With HSE06 hybrid DFT, we obtain for defect chalcopyrite Ga2ZnTe4 a lattice thermal conductivity along a at 300 K by the Boltzmann equation in HSE06 of 4.89 W/(m K), a lattice thermal conductivity along b at 300 K by the Boltzmann equation in HSE06 of 4.89 W/(m K), a lattice thermal conductivity along c at 300 K by the Boltzmann equation in HSE06 of 6.01 W/(m K), a free path beyond which half of the heat is carried at 300 K by the Boltzmann equation in HSE06 of 95.0 nm, a mean lattice thermal conductivity with one isotope of each element at 300 K by the Boltzmann equation in HSE06 of 5.38 W/(m K) and a share of the heat-carrying phonons' scattering that is by four-phonon collisions at 300 K by the Boltzmann equation in HSE06 of 8.8 %.
Calculations on monoclinic La2SiO5 with HSE06 hybrid DFT yield a lattice thermal conductivity along a at 300 K by the Boltzmann equation in HSE06 of 2.97 W/(m K), a lattice thermal conductivity along b at 300 K by the Boltzmann equation in HSE06 of 2.54 W/(m K), a lattice thermal conductivity along c at 300 K by the Boltzmann equation in HSE06 of 3.32 W/(m K), a free path beyond which half of the heat is carried at 300 K by the Boltzmann equation in HSE06 of 32.6 nm, a mean lattice thermal conductivity with one isotope of each element at 300 K by the Boltzmann equation in HSE06 of 2.99 W/(m K) and a share of the heat-carrying phonons' scattering that is by four-phonon collisions at 300 K by the Boltzmann equation in HSE06 of 4.5 %.
Calculations on weberite-type TaY3O7 [C222_1] with HSE06 hybrid DFT yield a lattice thermal conductivity along a at 300 K by the Boltzmann equation in HSE06 of 2.46 W/(m K), a lattice thermal conductivity along b at 300 K by the Boltzmann equation in HSE06 of 2.59 W/(m K), a lattice thermal conductivity along c at 300 K by the Boltzmann equation in HSE06 of 3.60 W/(m K), a free path beyond which half of the heat is carried at 300 K by the Boltzmann equation in HSE06 of 23.2 nm, a mean lattice thermal conductivity with one isotope of each element at 300 K by the Boltzmann equation in HSE06 of 2.88 W/(m K) and a share of the heat-carrying phonons' scattering that is by four-phonon collisions at 300 K by the Boltzmann equation in HSE06 of 13.3 %.
Calculations on kesterite Ag2ZnGeS4 [I-4] with HSE06 hybrid DFT yield a lattice thermal conductivity along a at 300 K by the Boltzmann equation in HSE06 of 1.16 W/(m K), a lattice thermal conductivity along b at 300 K by the Boltzmann equation in HSE06 of 1.16 W/(m K), a lattice thermal conductivity along c at 300 K by the Boltzmann equation in HSE06 of 1.02 W/(m K), a free path beyond which half of the heat is carried at 300 K by the Boltzmann equation in HSE06 of 36.1 nm, a mean lattice thermal conductivity with one isotope of each element at 300 K by the Boltzmann equation in HSE06 of 1.12 W/(m K) and a share of the heat-carrying phonons' scattering that is by four-phonon collisions at 300 K by the Boltzmann equation in HSE06 of 28.4 %.
Calculations on Ag2MgGeTe4 [I-42m] with HSE06 hybrid DFT yield a lattice thermal conductivity along a at 300 K by the Boltzmann equation in HSE06 of 1.48 W/(m K), a lattice thermal conductivity along b at 300 K by the Boltzmann equation in HSE06 of 1.48 W/(m K), a lattice thermal conductivity along c at 300 K by the Boltzmann equation in HSE06 of 1.12 W/(m K), a free path beyond which half of the heat is carried at 300 K by the Boltzmann equation in HSE06 of 42.0 nm, a mean lattice thermal conductivity with one isotope of each element at 300 K by the Boltzmann equation in HSE06 of 1.38 W/(m K) and a share of the heat-carrying phonons' scattering that is by four-phonon collisions at 300 K by the Boltzmann equation in HSE06 of 23.0 %.
Calculations on CaGe2O5 [Pbam] with HSE06 hybrid DFT yield a lattice thermal conductivity along a at 300 K by the Boltzmann equation in HSE06 of 7.19 W/(m K), a lattice thermal conductivity along b at 300 K by the Boltzmann equation in HSE06 of 10.87 W/(m K), a lattice thermal conductivity along c at 300 K by the Boltzmann equation in HSE06 of 10.90 W/(m K), a free path beyond which half of the heat is carried at 300 K by the Boltzmann equation in HSE06 of 58.9 nm, a mean lattice thermal conductivity with one isotope of each element at 300 K by the Boltzmann equation in HSE06 of 9.83 W/(m K) and a share of the heat-carrying phonons' scattering that is by four-phonon collisions at 300 K by the Boltzmann equation in HSE06 of 3.5 %.
Calculations on SrO2 [Immm] with HSE06 hybrid DFT yield a lattice thermal conductivity along a at 300 K by the Boltzmann equation in HSE06 of 4.96 W/(m K), a lattice thermal conductivity along b at 300 K by the Boltzmann equation in HSE06 of 4.17 W/(m K), a lattice thermal conductivity along c at 300 K by the Boltzmann equation in HSE06 of 6.66 W/(m K), a free path beyond which half of the heat is carried at 300 K by the Boltzmann equation in HSE06 of 25.2 nm, a mean lattice thermal conductivity with one isotope of each element at 300 K by the Boltzmann equation in HSE06 of 5.27 W/(m K) and a share of the heat-carrying phonons' scattering that is by four-phonon collisions at 300 K by the Boltzmann equation in HSE06 of 31.9 %.
With HSE06 hybrid DFT, we obtain for matlockite-type SrBrF [P4/nmm] a lattice thermal conductivity along a at 300 K by the Boltzmann equation in HSE06 of 2.55 W/(m K), a lattice thermal conductivity along b at 300 K by the Boltzmann equation in HSE06 of 2.55 W/(m K), a lattice thermal conductivity along c at 300 K by the Boltzmann equation in HSE06 of 1.25 W/(m K), a free path beyond which half of the heat is carried at 300 K by the Boltzmann equation in HSE06 of 5.7 nm, a mean lattice thermal conductivity with one isotope of each element at 300 K by the Boltzmann equation in HSE06 of 2.13 W/(m K) and a share of the heat-carrying phonons' scattering that is by four-phonon collisions at 300 K by the Boltzmann equation in HSE06 of 13.7 %.
With HSE06 hybrid DFT, we obtain for ZrSrN2 [R-3m] a lattice thermal conductivity along a at 300 K by the Boltzmann equation in HSE06 of 5.52 W/(m K), a lattice thermal conductivity along b at 300 K by the Boltzmann equation in HSE06 of 5.52 W/(m K), a lattice thermal conductivity along c at 300 K by the Boltzmann equation in HSE06 of 4.24 W/(m K), a free path beyond which half of the heat is carried at 300 K by the Boltzmann equation in HSE06 of 6.0 nm, a mean lattice thermal conductivity with one isotope of each element at 300 K by the Boltzmann equation in HSE06 of 5.12 W/(m K) and a share of the heat-carrying phonons' scattering that is by four-phonon collisions at 300 K by the Boltzmann equation in HSE06 of 23.8 %.
With HSE06 hybrid DFT, we obtain for rhombohedral AlLaO3 a lattice thermal conductivity along a at 300 K by the Boltzmann equation in HSE06 of 8.07 W/(m K), a lattice thermal conductivity along b at 300 K by the Boltzmann equation in HSE06 of 8.07 W/(m K), a lattice thermal conductivity along c at 300 K by the Boltzmann equation in HSE06 of 10.72 W/(m K), a free path beyond which half of the heat is carried at 300 K by the Boltzmann equation in HSE06 of 3.8 nm, a mean lattice thermal conductivity with one isotope of each element at 300 K by the Boltzmann equation in HSE06 of 8.96 W/(m K) and a share of the heat-carrying phonons' scattering that is by four-phonon collisions at 300 K by the Boltzmann equation in HSE06 of 9.9 %. In the lab, it shows a thermal conductivity of 11.5 W/(m K) (295 K, dc heated bar) and a thermal conductivity of 0.32 W/(cm K), or 32 W/(m K) (single crystal, substrate at superconducting YBCO bolometer operating temperature).
With HSE06 hybrid DFT, we obtain for Al2GaN3 [Cm] a lattice thermal conductivity along a at 300 K by the Boltzmann equation in HSE06 of 110.36 W/(m K), a lattice thermal conductivity along b at 300 K by the Boltzmann equation in HSE06 of 155.00 W/(m K), a lattice thermal conductivity along c at 300 K by the Boltzmann equation in HSE06 of 116.25 W/(m K), a free path beyond which half of the heat is carried at 300 K by the Boltzmann equation in HSE06 of 616.4 nm, a mean lattice thermal conductivity with one isotope of each element at 300 K by the Boltzmann equation in HSE06 of 134.58 W/(m K) and a share of the heat-carrying phonons' scattering that is by four-phonon collisions at 300 K by the Boltzmann equation in HSE06 of 1.9 %.
Calculations on Zn2MgS3 [Cmc2_1] with HSE06 hybrid DFT yield a lattice thermal conductivity along a at 300 K by the Boltzmann equation in HSE06 of 14.41 W/(m K), a lattice thermal conductivity along b at 300 K by the Boltzmann equation in HSE06 of 15.29 W/(m K), a lattice thermal conductivity along c at 300 K by the Boltzmann equation in HSE06 of 16.59 W/(m K), a free path beyond which half of the heat is carried at 300 K by the Boltzmann equation in HSE06 of 287.5 nm, a mean lattice thermal conductivity with one isotope of each element at 300 K by the Boltzmann equation in HSE06 of 15.87 W/(m K) and a share of the heat-carrying phonons' scattering that is by four-phonon collisions at 300 K by the Boltzmann equation in HSE06 of 9.9 %.
With HSE06 hybrid DFT, we obtain for MgZn2BeO4 [I-42m] a lattice thermal conductivity along a at 300 K by the Boltzmann equation in HSE06 of 31.28 W/(m K), a lattice thermal conductivity along b at 300 K by the Boltzmann equation in HSE06 of 31.28 W/(m K), a lattice thermal conductivity along c at 300 K by the Boltzmann equation in HSE06 of 26.70 W/(m K), a free path beyond which half of the heat is carried at 300 K by the Boltzmann equation in HSE06 of 80.9 nm, a mean lattice thermal conductivity with one isotope of each element at 300 K by the Boltzmann equation in HSE06 of 32.35 W/(m K) and a share of the heat-carrying phonons' scattering that is by four-phonon collisions at 300 K by the Boltzmann equation in HSE06 of 4.0 %.
Calculations on BaAs2 [Pc] with HSE06 hybrid DFT yield a lattice thermal conductivity along a at 300 K by the Boltzmann equation in HSE06 of 0.36 W/(m K), a lattice thermal conductivity along b at 300 K by the Boltzmann equation in HSE06 of 0.31 W/(m K), a lattice thermal conductivity along c at 300 K by the Boltzmann equation in HSE06 of 0.40 W/(m K), a free path beyond which half of the heat is carried at 300 K by the Boltzmann equation in HSE06 of 2.6 nm, a mean lattice thermal conductivity with one isotope of each element at 300 K by the Boltzmann equation in HSE06 of 0.36 W/(m K) and a share of the heat-carrying phonons' scattering that is by four-phonon collisions at 300 K by the Boltzmann equation in HSE06 of 20.0 %.
With HSE06 hybrid DFT, we obtain for zinc-blende GaAs [F-43m] a lattice thermal conductivity along a at 300 K by the Boltzmann equation in HSE06 of 45.05 W/(m K), a lattice thermal conductivity along b at 300 K by the Boltzmann equation in HSE06 of 45.05 W/(m K), a lattice thermal conductivity along c at 300 K by the Boltzmann equation in HSE06 of 45.05 W/(m K), a free path beyond which half of the heat is carried at 300 K by the Boltzmann equation in HSE06 of 213.4 nm, a mean lattice thermal conductivity with one isotope of each element at 300 K by the Boltzmann equation in HSE06 of 46.09 W/(m K) and a share of the heat-carrying phonons' scattering that is by four-phonon collisions at 300 K by the Boltzmann equation in HSE06 of 10.0 %. In experiments on GaAs (F-43m), the thermal conductivity is 46 W/(m K) (typical value) and the thermal conductivity is 44 W/(m K) (zincblende, 298 K).
Calculations on YBO3 [Cmcm] with HSE06 hybrid DFT yield a lattice thermal conductivity along a at 300 K by the Boltzmann equation in HSE06 of 5.91 W/(m K), a lattice thermal conductivity along b at 300 K by the Boltzmann equation in HSE06 of 6.62 W/(m K), a lattice thermal conductivity along c at 300 K by the Boltzmann equation in HSE06 of 9.23 W/(m K), a free path beyond which half of the heat is carried at 300 K by the Boltzmann equation in HSE06 of 56.9 nm, a mean lattice thermal conductivity with one isotope of each element at 300 K by the Boltzmann equation in HSE06 of 7.28 W/(m K) and a share of the heat-carrying phonons' scattering that is by four-phonon collisions at 300 K by the Boltzmann equation in HSE06 of 4.5 %.
With HSE06 hybrid DFT, we obtain for La4Ge3 [I-43d] (remark: without scattering by electrons) a lattice thermal conductivity along a at 300 K by the Boltzmann equation in HSE06 of 2.03 W/(m K), a lattice thermal conductivity along b at 300 K by the Boltzmann equation in HSE06 of 2.03 W/(m K), a lattice thermal conductivity along c at 300 K by the Boltzmann equation in HSE06 of 2.03 W/(m K), a mean lattice thermal conductivity with one isotope of each element at 300 K by the Boltzmann equation in HSE06 of 2.05 W/(m K) and a lattice thermal conductivity in its best direction at 300 K by the Boltzmann equation in HSE06 of 2.03 W/(m K).
With HSE06 hybrid DFT, we obtain for Tm2Te3 [Fddd] a lattice thermal conductivity along a at 300 K by the Boltzmann equation in HSE06 of 2.04 W/(m K), a lattice thermal conductivity along b at 300 K by the Boltzmann equation in HSE06 of 2.31 W/(m K), a lattice thermal conductivity along c at 300 K by the Boltzmann equation in HSE06 of 2.10 W/(m K), a free path beyond which half of the heat is carried at 300 K by the Boltzmann equation in HSE06 of 68.8 nm, a mean lattice thermal conductivity with one isotope of each element at 300 K by the Boltzmann equation in HSE06 of 2.16 W/(m K) and a share of the heat-carrying phonons' scattering that is by four-phonon collisions at 300 K by the Boltzmann equation in HSE06 of 5.4 %.
With HSE06 hybrid DFT, we obtain for Pm2S3 [R-3c] a lattice thermal conductivity along a at 300 K by the Boltzmann equation in HSE06 of 3.97 W/(m K), a lattice thermal conductivity along b at 300 K by the Boltzmann equation in HSE06 of 3.97 W/(m K), a lattice thermal conductivity along c at 300 K by the Boltzmann equation in HSE06 of 4.33 W/(m K), a free path beyond which half of the heat is carried at 300 K by the Boltzmann equation in HSE06 of 66.0 nm, a mean lattice thermal conductivity with one isotope of each element at 300 K by the Boltzmann equation in HSE06 of 4.10 W/(m K) and a share of the heat-carrying phonons' scattering that is by four-phonon collisions at 300 K by the Boltzmann equation in HSE06 of 7.3 %.
Calculations on BeCa2N2 [I4/mmm] with HSE06 hybrid DFT yield a lattice thermal conductivity along a at 300 K by the Boltzmann equation in HSE06 of 15.58 W/(m K), a lattice thermal conductivity along b at 300 K by the Boltzmann equation in HSE06 of 15.58 W/(m K), a lattice thermal conductivity along c at 300 K by the Boltzmann equation in HSE06 of 11.00 W/(m K), a free path beyond which half of the heat is carried at 300 K by the Boltzmann equation in HSE06 of 26.1 nm, a mean lattice thermal conductivity with one isotope of each element at 300 K by the Boltzmann equation in HSE06 of 14.52 W/(m K) and a share of the heat-carrying phonons' scattering that is by four-phonon collisions at 300 K by the Boltzmann equation in HSE06 of 8.6 %.
With HSE06 hybrid DFT, we obtain for MnNiCuO4 [Imma] (remark: without scattering by spins, k-mesh untested) a lattice thermal conductivity along a at 300 K by the Boltzmann equation in HSE06 of 3.52 W/(m K), a lattice thermal conductivity along b at 300 K by the Boltzmann equation in HSE06 of 8.31 W/(m K), a lattice thermal conductivity along c at 300 K by the Boltzmann equation in HSE06 of 4.82 W/(m K), a mean lattice thermal conductivity with one isotope of each element at 300 K by the Boltzmann equation in HSE06 of 5.58 W/(m K) and a lattice thermal conductivity in its best direction at 300 K by the Boltzmann equation in HSE06 of 8.31 W/(m K).
Calculations on Ca3AlN3 [P21/c] with HSE06 hybrid DFT yield a lattice thermal conductivity along a at 300 K by the Boltzmann equation in HSE06 of 3.27 W/(m K), a lattice thermal conductivity along b at 300 K by the Boltzmann equation in HSE06 of 3.08 W/(m K), a lattice thermal conductivity along c at 300 K by the Boltzmann equation in HSE06 of 3.34 W/(m K), a free path beyond which half of the heat is carried at 300 K by the Boltzmann equation in HSE06 of 18.5 nm, a mean lattice thermal conductivity with one isotope of each element at 300 K by the Boltzmann equation in HSE06 of 3.23 W/(m K) and a share of the heat-carrying phonons' scattering that is by four-phonon collisions at 300 K by the Boltzmann equation in HSE06 of 10.1 %.
Calculations on zinc-blende GeSi [F-43m] with HSE06 hybrid DFT yield a lattice thermal conductivity along a at 300 K by the Boltzmann equation in HSE06 of 136.17 W/(m K), a lattice thermal conductivity along b at 300 K by the Boltzmann equation in HSE06 of 136.17 W/(m K), a lattice thermal conductivity along c at 300 K by the Boltzmann equation in HSE06 of 136.17 W/(m K), a free path beyond which half of the heat is carried at 300 K by the Boltzmann equation in HSE06 of 896.0 nm, a mean lattice thermal conductivity with one isotope of each element at 300 K by the Boltzmann equation in HSE06 of 204.05 W/(m K) and a share of the heat-carrying phonons' scattering that is by four-phonon collisions in HSE06 at 300 K of 11.1 %.
Calculations on alpha-V2Zn2O7 with HSE06 hybrid DFT yield a lattice thermal conductivity along a at 300 K by the Boltzmann equation in HSE06 of 2.82 W/(m K), a lattice thermal conductivity along b at 300 K by the Boltzmann equation in HSE06 of 2.41 W/(m K), a lattice thermal conductivity along c at 300 K by the Boltzmann equation in HSE06 of 3.16 W/(m K), a free path beyond which half of the heat is carried at 300 K by the Boltzmann equation in HSE06 of 28.2 nm, a mean lattice thermal conductivity with one isotope of each element at 300 K by the Boltzmann equation in HSE06 of 2.85 W/(m K) and a share of the heat-carrying phonons' scattering that is by four-phonon collisions at 300 K by the Boltzmann equation in HSE06 of 23.0 %.
Calculations on Al3CuP2Se2 [P-4m2] with HSE06 hybrid DFT yield a lattice thermal conductivity along a at 300 K by the Boltzmann equation in HSE06 of 10.89 W/(m K), a lattice thermal conductivity along b at 300 K by the Boltzmann equation in HSE06 of 10.89 W/(m K), a lattice thermal conductivity along c at 300 K by the Boltzmann equation in HSE06 of 4.23 W/(m K), a free path beyond which half of the heat is carried at 300 K by the Boltzmann equation in HSE06 of 52.7 nm, a mean lattice thermal conductivity with one isotope of each element at 300 K by the Boltzmann equation in HSE06 of 8.80 W/(m K) and a share of the heat-carrying phonons' scattering that is by four-phonon collisions at 300 K by the Boltzmann equation in HSE06 of 13.4 %.
With HSE06 hybrid DFT, we obtain for Zn7SrO8 [P3m1] a lattice thermal conductivity along a at 300 K by the Boltzmann equation in HSE06 of 9.72 W/(m K), a lattice thermal conductivity along b at 300 K by the Boltzmann equation in HSE06 of 9.72 W/(m K), a lattice thermal conductivity along c at 300 K by the Boltzmann equation in HSE06 of 9.66 W/(m K), a free path beyond which half of the heat is carried at 300 K by the Boltzmann equation in HSE06 of 49.6 nm, a mean lattice thermal conductivity with one isotope of each element at 300 K by the Boltzmann equation in HSE06 of 10.08 W/(m K) and a share of the heat-carrying phonons' scattering that is by four-phonon collisions at 300 K by the Boltzmann equation in HSE06 of 8.0 %.
Calculations on AgBTeS [Cc] with HSE06 hybrid DFT yield a lattice thermal conductivity along a at 300 K by the Boltzmann equation in HSE06 of 1.14 W/(m K), a lattice thermal conductivity along b at 300 K by the Boltzmann equation in HSE06 of 0.68 W/(m K), a lattice thermal conductivity along c at 300 K by the Boltzmann equation in HSE06 of 1.24 W/(m K), a free path beyond which half of the heat is carried at 300 K by the Boltzmann equation in HSE06 of 3.5 nm, a mean lattice thermal conductivity with one isotope of each element at 300 K by the Boltzmann equation in HSE06 of 0.99 W/(m K) and a share of the heat-carrying phonons' scattering that is by four-phonon collisions at 300 K by the Boltzmann equation in HSE06 of 15.8 %.
With HSE06 hybrid DFT, we obtain for Mo2ScBi3O12 [C2/c] a lattice thermal conductivity along a at 300 K by the Boltzmann equation in HSE06 of 1.40 W/(m K), a lattice thermal conductivity along b at 300 K by the Boltzmann equation in HSE06 of 0.93 W/(m K), a lattice thermal conductivity along c at 300 K by the Boltzmann equation in HSE06 of 1.77 W/(m K), a free path beyond which half of the heat is carried at 300 K by the Boltzmann equation in HSE06 of 9.7 nm, a mean lattice thermal conductivity with one isotope of each element at 300 K by the Boltzmann equation in HSE06 of 1.33 W/(m K) and a share of the heat-carrying phonons' scattering that is by four-phonon collisions at 300 K by the Boltzmann equation in HSE06 of 11.4 %.
Calculations on SnCaO3 [Pnma] with HSE06 hybrid DFT yield a lattice thermal conductivity along a at 300 K by the Boltzmann equation in HSE06 of 6.34 W/(m K), a lattice thermal conductivity along b at 300 K by the Boltzmann equation in HSE06 of 6.92 W/(m K), a lattice thermal conductivity along c at 300 K by the Boltzmann equation in HSE06 of 6.85 W/(m K), a free path beyond which half of the heat is carried at 300 K by the Boltzmann equation in HSE06 of 38.5 nm, a mean lattice thermal conductivity with one isotope of each element at 300 K by the Boltzmann equation in HSE06 of 6.77 W/(m K) and a share of the heat-carrying phonons' scattering that is by four-phonon collisions at 300 K by the Boltzmann equation in HSE06 of 12.8 %. In the lab, it shows a thermal conductivity of 0.0333 W/(cm K) (ceramic, 338.6 K, sample density 5.08 g/cm3, water absorption 0.57%, longitudinal heat flow) and a thermal conductivity of 3.02 W/(m K) (ceramic, 317.9 K, sample density 5.08 g/cm3, water absorption 0.57%, longitudinal heat flow).
With HSE06 hybrid DFT, we obtain for CoMnV4O12 [C2] (remark: without scattering by spins) a lattice thermal conductivity along a at 300 K by the Boltzmann equation in HSE06 of 3.58 W/(m K), a lattice thermal conductivity along b at 300 K by the Boltzmann equation in HSE06 of 2.05 W/(m K), a lattice thermal conductivity along c at 300 K by the Boltzmann equation in HSE06 of 2.00 W/(m K), a mean lattice thermal conductivity with one isotope of each element at 300 K by the Boltzmann equation in HSE06 of 2.45 W/(m K) and a lattice thermal conductivity in its best direction at 300 K by the Boltzmann equation in HSE06 of 3.58 W/(m K).
Calculations on SnGa2MgN4 [I-42m] with HSE06 hybrid DFT yield a lattice thermal conductivity along a at 300 K by the Boltzmann equation in HSE06 of 69.64 W/(m K), a lattice thermal conductivity along b at 300 K by the Boltzmann equation in HSE06 of 69.64 W/(m K), a lattice thermal conductivity along c at 300 K by the Boltzmann equation in HSE06 of 72.67 W/(m K), a free path beyond which half of the heat is carried at 300 K by the Boltzmann equation in HSE06 of 337.6 nm, a mean lattice thermal conductivity with one isotope of each element at 300 K by the Boltzmann equation in HSE06 of 78.39 W/(m K) and a share of the heat-carrying phonons' scattering that is by four-phonon collisions at 300 K by the Boltzmann equation in HSE06 of 2.3 %.
Calculations on MgZrO3 [R3c] with HSE06 hybrid DFT yield a lattice thermal conductivity along a at 300 K by the Boltzmann equation in HSE06 of 9.89 W/(m K), a lattice thermal conductivity along b at 300 K by the Boltzmann equation in HSE06 of 9.89 W/(m K), a lattice thermal conductivity along c at 300 K by the Boltzmann equation in HSE06 of 11.11 W/(m K), a free path beyond which half of the heat is carried at 300 K by the Boltzmann equation in HSE06 of 46.7 nm, a mean lattice thermal conductivity with one isotope of each element at 300 K by the Boltzmann equation in HSE06 of 10.44 W/(m K) and a share of the heat-carrying phonons' scattering that is by four-phonon collisions at 300 K by the Boltzmann equation in HSE06 of 3.7 %.